First-principles data

When Al₂PdRu (space group P4/mmm, tetragonal) is calculated with SevenNet-0 (machine-learned potential), the bulk modulus is 174 GPa.
We ran HSE06@PBE on silicon clathrate VIII (+3.6% uniaxial strain along [001]) and found that its calculated smallest direct gap is 1.768 eV. Experiment gives unstrained Si (diamond, Fd-3m) a smallest direct gap of 3.4 eV (approximate).
When W7Mo (space group C2/m) is calculated with RPBE, the density of states within about 0.2 eV of the Fermi level is 0.476 states/eV per atom.
When MnS (space group Fm-3m) is calculated with PBEsol (remark: not the ground state), the density is 4.724 g/cm³, the mean distance to the nearest neighbour is 2.482 Å, the lattice constant a is 4.964 Å and the mean distance from the S site to its 6 nearest neighbours is 2.482 Å. Experimentally, it has a density of 3.99 g/cm³ (α, pycnometry) and a = 5.22 Å (α, cF8).
When a 2D form of GaIn₅Se₆ (-0.75% biaxial strain in its plane) is calculated with r2SCAN, the energy relative to the unstrained cell is 0.998 meV/atom and the mean in-plane stress, positive in tension is -0.598 N/m.
We ran revPBE on SnO₂ (stannic oxide) (space group P3₂21, trigonal) and found that its calculated band gap is 1.9 eV. When SnO2 (P42/mnm) is measured, the band gap is 3.6 eV (300 K, optical).
When VS₂ (vanadium disulfide) (space group P3̄m1, trigonal) (+2.4% biaxial strain in the (0001) plane) is calculated with PBE+D3(BJ), the lattice constant a is 3.214 Å, the lattice constant c is 5.535 Å, the density is 3.860 g/cm³, the mean distance to the nearest neighbour is 2.349 Å, the shortest distance from V to its first shell of neighbours is 2.349 Å and the longest distance from V to its first shell of neighbours is 2.349 Å. As measured, unstrained VS2 (P-3m1) has a = 3.22, c = 5.75 Å.
When a 2D form of MoS₂ (molybdenum(IV) sulfide) (+2% uniaxial strain along a shortest lattice vector, other dimensions held) is calculated with HSE06, the calculated smallest direct gap is 2.016 eV.
When Co₃NiSi₄ (space group R3, rhombohedral) is calculated with PBE, the formation energy is -0.6 eV/atom.
When LiZnN (lithium zinc nitride) (space group P4̄3m, cubic) is calculated with PBE, the density is 4.601 g/cm³, the mean distance to the nearest neighbour is 2.158 Å and the lattice constant a is 4.995 Å. When LiZnN (antifluorite type, F-43m) is measured, the density is 4.61 g/cm³.
We ran r2SCAN on CoNiSi4 (space group C2/m) (+3% biaxial strain in the (001) plane) (remark: doubtful: the average over energy may be far from the value at the Fermi level itself, and can even change the other way) and found that its density of states within about 0.4 eV of the Fermi level is 0.186 states/eV per atom.
When AsCs₂PTa (space group Immm, orthorhombic) is calculated with r2SCAN (remark: doubtful), the density of states within about 0.2 eV of the Fermi level is 0.662 states/eV per atom.
We ran PBEsol on a sheet of CoBrCl (+1% biaxial strain in its plane) and found that its work function is 5.9 eV.
We ran LDA+U on a sheet of TiOBr and found that its work function is 5.0 eV.
When Co₇LuO₁₂ (space group Immm, orthorhombic) is calculated with PBE+U, the formation energy is -1.6 eV/atom.
We ran PBE on HfO₂ (hafnium dioxide) (space group P4₂/nmc, tetragonal) (-2% biaxial strain in the (110) plane) and found that its static dielectric constant is 64. As measured, unstrained HfO2 (phase not stated) has a static permittivity of 25 (298 K).
We ran PBE+D3(BJ) on CuMgO₂ (space group P6̄m2, hexagonal) and found that its volume is 11 Å³/atom.
When Ga₄Mn (space group Im3̄m, cubic) (-3% uniaxial strain along [110], other dimensions held) is calculated with CHGNet 0.3.0 (machine-learned potential), the energy relative to the unstrained cell is 5.694 meV/atom and the uniaxial stress, positive in tension is -3.381 GPa.
We ran WC on C₅HfMo₂Ta₂ (space group C2/m, monoclinic) (+3% shear strain between [100] and [010]) and found that its density of states within about 0.2 eV of the Fermi level is 0.301 states/eV per atom.
When GaO₆Sr₂V (space group Fm3̄m, cubic) is calculated with PBEsol, the shear modulus (Hill average) is 102.2 GPa, the Young's modulus (Hill average) is 257.4 GPa, the elastic constant C11 is 292.5 GPa, the elastic constant C12 is 120.8 GPa and the elastic constant C44 is 114.9 GPa.
We ran LDA+SOC on Ge₂Pd₄Si₃ (space group Amm2, orthorhombic) (remark: doubtful: it includes the strain energy of another functional's geometry) and found that its formation energy is -0.2 eV/atom.
We ran MACE-MPA-0 (machine-learned potential) on wurtzite aluminium phosphide (space group P6₃mc, hexagonal) (at 2 GPa) and found that its volume is 20 Å³/atom.
When ordered Sb₂Se₀.₅Te₂.₅ (space group P1, triclinic) (+3% biaxial strain in the (100) plane) is calculated with r2SCAN+D3(BJ), the lattice constant a is 4.190 Å, the lattice constant b is 7.555 Å, the lattice constant c is 10.83 Å, the density is 6.011 g/cm³, the mean distance to the nearest neighbour is 2.941 Å and the shortest distance from Sb to its first shell of neighbours is 2.747 Å.
When Cd4HgTe5 (space group I-4) (+2% biaxial strain in the (001) plane) is calculated with PET-OMAD-S+D3(BJ) (machine-learned potential), the energy relative to the unstrained cell is 2.662 meV/atom and the mean in-plane stress, positive in tension is 0.648 GPa.
When ordered W₀.₇₅Mo₀.₂₅O₃ (space group Cm, monoclinic) is calculated with r2SCAN (remark: doubtful), the hole mass (harmonic mean over directions) is 1.688 m_e.
We ran LDA on SSb₂Te₂ (space group R3m, rhombohedral) (+1% biaxial strain in the (0001) plane) (remark: doubtful: the k-points may have missed a band edge, or a crossing of bands) and found that its calculated band gap is 0.2 eV.
We ran PBE on rhombohedral perovskite lanthanum aluminum oxide (+1% biaxial strain in the (0001) plane) and found that its volume is 11 Å³/atom. Experimentally, unstrained LaAlO3 (R-3c) has a volume of 11.05 Å³/atom (diffraction).
We ran PBE+D3 on ordered In₀.₅Al₀.₅N (space group Cm, monoclinic) and found that its mean electron effective mass is 0.18 m_e.
When AsFeMn (space group P6̄2m, hexagonal) is calculated with AM05 (remark: doubtful: it includes the strain energy of another functional's geometry), the formation energy is -0.2 eV/atom.
We ran PBE on AlMn₂Sb (space group P2₁, monoclinic) (+1% uniaxial strain along [001]) and found that its density of states within about 0.2 eV of the Fermi level is 0.520 states/eV per atom, its spin polarisation near the Fermi level is -41.32 %, its largest spin moment on one atom is 2.407 μB, its energy relative to the unstrained cell is 0.670 meV/atom and its uniaxial stress, positive in tension is 1.426 GPa.
When Al₂LaLuO₆ (space group I4̄2m, tetragonal) is calculated with PBE, the mean electron effective mass is 0.73 m_e.
We ran PET-OMat-S (machine-learned potential) on Fe₂PtRu (space group P4/mmm, tetragonal) (-0.8% uniaxial strain along [110]) and found that its volume is 13 Å³/atom.